Calculated properties

crystal	space group	system	theory	remark	result	observed
SnPbSi4CGe5	R3	-	HSE06	-	calculated band gap 0.0 eV	-
Co₂WAl₃	P4̄m2	-	MACE-MPA-0 (machine-learned potential)	-	energy of formation -0.2 eV per atom	-
Y₃NiCd₂	P3̄m1	-	MACE-MPA-0 (machine-learned potential)	-	energy of formation -0.3 eV per atom	-
cubic trivanadium silicide	-	-	MS-B86bl	-	volume 13 Å³ per atom	volume = 13.15 Å³/atom (diffraction)
MnP-type vanadium monosulfide	-	ε_[100] = +1.6%, uniaxial	GGA-PBEsol	-	density of states within about 0.2 eV of the Fermi level 0.908 states/eV per atom; energy relative to the unstrained cell 1.226 meV/atom; uniaxial stress, positive in tension 1.932 GPa	-
CaIn₂Te₄	I422	-	HSE06	-	calculated smallest direct gap 1.696 eV; hole mass (harmonic mean over directions) 0.275 m_e	-
MnRh₅Au₂	I4/mmm	-	GGA-PBEsol	not the ground state	density of states within about 0.2 eV of the Fermi level 1.019 states/eV per atom; spin polarisation near the Fermi level 28.63 %; shear modulus (Hill average) 102.5 GPa; Young's modulus (Hill average) 268.2 GPa; elastic constant C11 343.7 GPa; elastic constant C12 187.8 GPa	-
LaSc3Se6	Imm2	-	r²SCAN	-	hole mass (harmonic mean over directions) 0.523 m_e	-
B₅NPAs₃	Imm2	-	GGA-PBEsol	-	calculated band gap 0.2 eV	-
Y₈C₂BiPb₃	Amm2	-	HSE06	doubtful: it includes the strain energy of another functional's geometry	energy of formation -0.8 eV per atom	-
MnCoB2	Pmc21	-	HSEsol	-	net moment 1.0 μB per atom	Co0.5Mn0.5B (alloy, Pnma): saturation moment per atom = 0.4245 μB (VSM)
Ba₂CdN₂	I4/mmm	ε_[110] = +1%, uniaxial	GLLB-SC	doubtful	hole mass (harmonic mean over directions) 0.815 m_e	-
V₃Ni₂GeSi₄	Amm2	-	GGA-PBEsol	-	density of states within about 0.2 eV of the Fermi level 0.666 states/eV per atom	-
C₂Cl₃N	Cmc2₁	3 GPa	LDA	-	hole mass (harmonic mean over directions) 1.745 m_e	-
Al₂B₄SbAs₅	Cm	-	SevenNet-l3i5 (machine-learned potential)	-	elastic Debye temperature 373.1 K	-
Ti₂AlC MAX phase	-	-	GGA-PBEsol	-	bulk modulus 146 GPa	bulk modulus = 144 GPa (polycrystal, ultrasonic speeds of sound)
BeCu₂SiSe₄	Amm2	-	GGA-PBEsol	doubtful: it relaxed to a cell whose proportions differ from the given one's by over 8%	volume 20 Å³ per atom	-
NaAg₃HfTe₄	P4̄3m	-	LDA	-	energy of formation -0.4 eV per atom	-
lanthanum yttrium oxide	Imma	+1% (100) biaxial strain	HSE06	-	calculated band gap 5.1 eV	-
VBSe	R-3m	-	MS-B86bl	-	density of states within about 0.2 eV of the Fermi level 0.322 states/eV per atom	-
manganese monosulfide	P4₂/mnm	2.5 GPa	GGA-PBEsol	-	change in volume -4.429 %	-
Zn₂Hg₂SeTe₃	Cm	-	HLE16	-	hole mass (harmonic mean over directions) 0.187 m_e	-
tetragonal calcium titanium oxide	-	+1.5% strain along [110], no Poisson relaxation	evGW0@r2SCAN	-	calculated smallest direct gap 4.345 eV	unstrained CaTiO3 (orthorhombic perovskite, Pnma): smallest direct gap = 3.5 eV (Gamma-Gamma, approximate)
magnesium indium selenide	P4̄2m	-	LDA	-	bulk modulus 39 GPa	-
TaV₅Nb	P1̄	5 GPa	r²SCAN	-	longest distance from V to its first shell of neighbours 3.257 Å; change in volume -2.530 %	-
RhSnS	P2₁/c	-	r²SCAN	-	onset of strong absorption (10 per μm) 0.971 eV; reflectance at 589 nm 47.85 %; refractive index at 589 nm 4.486; extinction coefficient at 589 nm 2.077; refractive index at 193 nm 1.511; extinction coefficient at 193 nm 1.969	-
La₂Sc₂HfZrPt₄	C222	strained +6.75% in shear between [100] and [001]	GGA-PBEsol	-	density of states within about 0.2 eV of the Fermi level 0.878 states/eV per atom; energy relative to the unstrained cell 15.79 meV/atom; shear stress 3.247 GPa	-
cesium hexachlorotantalate(V)	C2/m	-	PET-OMat-S (machine-learned potential)	without LO-TO splitting	top optical phonon 363 cm⁻¹	-
Mg₅TeSe₄	Immm	-	HSE06	-	calculated smallest direct gap 1.647 eV; hole mass (harmonic mean over directions) 0.425 m_e	-
Ru₂Ir₉Co	P4/mmm	1.5 GPa	PBEsol+DMFT	-	largest lasting moment of a d shell in the paramagnet 0.391 μB; largest instantaneous moment of a d shell 1.568 μB; mass enhancement of the quasiparticles 1.141	-
Pd₇Cd	Fm3̄m	(110)-plane biaxial strain: +2.4%, cell clamped out of plane	GGA-PBEsol	-	density of states within about 0.2 eV of the Fermi level 1.509 states/eV per atom; energy relative to the unstrained cell 20.73 meV/atom; mean in-plane stress, positive in tension 8.581 GPa	-
BaVMnP₂	F222	-	MACE-MPA-0 (machine-learned potential)	not the ground state	bulk modulus 67 GPa	-